compound & space group & case & experiment & functional & remark & calculated smallest direct gap [eV] \\
\hline
MgSiPAs & I2_12_12_1 & - & - & mBEEF & - & 1.862 \\
ordered Sr0.2Ca0.8O & C2/m & +1.6% biaxial strain parallel to (001), zero out-of-plane strain & - & r2SCAN+D4 & - & 4.377 \\
GeS2 (germanium disulfide) & Fdd2 & - & - & HSE12s & - & 3.743 \\
MgZrN2 & R-3m & +2% biaxial strain in the (0001) plane & - & HSE & - & 3.174 \\
Bi2Se3 (bismuth selenide) & R-3c & cell parameters taken from Bi2S3 & unstrained Bi2Se3 (tetradymite, R-3m): band gap = 0.27 eV (298 K) & r²SCAN & - & 1.091 \\
MgCdHgS3 & Imm2 & - & - & r2SCAN0 & - & 2.918 \\
CaB2C2 & I4/mcm & - & - & HSE & - & 1.681 \\
cubic double perovskite strontium aluminum niobate & - & uniaxially strained by +1.5% along [111] & - & HSE & - & 4.454 \\
filled β-cristobalite-type CsTaN2 & Fd-3m & - & band gap = 2.2 eV (powder, diffuse reflectance) & HSE & - & 3.155 \\
AlGeS & R-3m & - & - & HSE06+D3(BJ) & - & 1.080 \\
emplectite (CuBiS2) & - & under an applied pressure of 3 GPa & CuBiS2 (Pnma) at ambient pressure: band gap = 1.65 eV (approximate value) & WC & - & 0.755 \\
cassiterite (tin dioxide) & - & - & band gap = 3.6 eV (bulk) & DD-r2SCANH & - & 3.708 \\
MgCd2Be2Te5 & I-4m2 & [001]–[110] shear strain: +2.25% & - & r2SCAN0 & - & 3.384 \\
MgCdZn5O7 & R3m & - & - & SCAN+rVV10 & - & 0.827 \\
Cu2SnS3 (dicopper tin trisulfide) & Imm2 & (001) plane strained biaxially by +2% & - & HISS & doubtful & 1.095 \\
SrSbNO2 & Ima2 & - & - & DD-RSH-CAM+SOC & - & 2.018 \\